Within r²SCAN, Ba2AuGa2 [C2/c] is found to have a nearest neighbours (Ga–Ga) of 2.62 Å, a nearest neighbours (Au–Ga) of 2.68 Å and a nearest neighbours (Ba–Ga) of 3.41 Å.
Ti2V2C3 [C2/m] was studied in r²SCAN, where its field gradient Vzz (Ti) equals 3.27 ×10²¹ V/m², its field gradient's asymmetry (Ti) equals 0.17, its quadrupole coupling size (Ti) equals 19.6 MHz, its highest NQR line (Ti) equals 4.18 MHz, its field gradient Vzz (V) equals -6.35 ×10²¹ V/m² and its field gradient's asymmetry (V) equals 0.52.
orthorhombic TlFeF₃ [Cmmm] was studied in r2SCAN+U, where its mean Bader charge (Tl) equals 0.88 e, its mean Bader charge (Fe) equals 1.60 e and its mean Bader charge (F) equals -0.83 e.
tetragonal BaCaAg [I4mm] was studied in r²SCAN, where its nearest neighbours (Ca–Ag) equals 3.19 Å and its nearest neighbours (Ba–Ag) equals 3.53 Å.
Within r²SCAN, Sr2Pd4GaGe3 [P-4m2] is found to have a width of hyperbolic range of 0.00 eV and a mean interband ε2 from 800 to 2500 nm of 38.
monoclinic ZrO₂ [P2₁/c] was studied in r²SCAN, where its hydrostatic bulk modulus equals 176 GPa. When it is measured, the bulk modulus is 210 GPa (ZrO2 type, 7-coordinated).
orthorhombic CuMg₂F₆ [Cmce] was studied in r2SCAN+U, where its mean Bader basin volume (Cu) equals 9.4 Å³, its mean Bader basin volume (Mg) equals 4.8 Å³ and its mean Bader basin volume (F) equals 12.8 Å³.
Within r²SCAN, trigonal Ba₃MgSi₂O₈ [P3̄] is found to have an electron density of states mass of 2.0 m_e, an effective density of conduction states at 300 K of 6.9e+19 per cm³, a distance to the next conduction band of 0.00 eV, a hole mass of 5.2 m_e, a hole density of states mass of 8.1 m_e and an effective density of valence states at 300 K of 5.8e+20 per cm³.
Within r²SCAN, orthorhombic TiTa₆W₅ [Immm] is found to have a plasma frequency of 5.88 eV, a rms Fermi velocity of 5.27 ×10⁵ m/s, a resistivity times mean free path of 8.12 ×10⁻¹⁶ Ω m², a lowest plasma frequency of 5.45 eV, a highest plasma frequency of 6.61 eV and a resistivity times mean free path along best axis of 6.30 ×10⁻¹⁶ Ω m².
Within r²SCAN, HoVO4 [I41/amd] (remark: 4f levels left out) is found to have a calculated least direct gap of 3.33 eV. In experiments on it, the band gap is 3.79 eV (optical absorption).
monoclinic C₁₁H₁₃BrN₂O₂ [P2₁] was studied in r2SCAN+rVV10, where its energy above hull equals 155 meV/atom, its cohesive energy equals 4.81 eV/atom and its density equals 1.69 g/cm³.
CaHfF6 [Cmme] was studied in r²SCAN, where its energy above hull equals 13 meV/atom, its cohesive energy equals 5.87 eV/atom, its density equals 5.45 g/cm³ and its formation energy with spin-orbit coupling equals -4.148 eV/atom.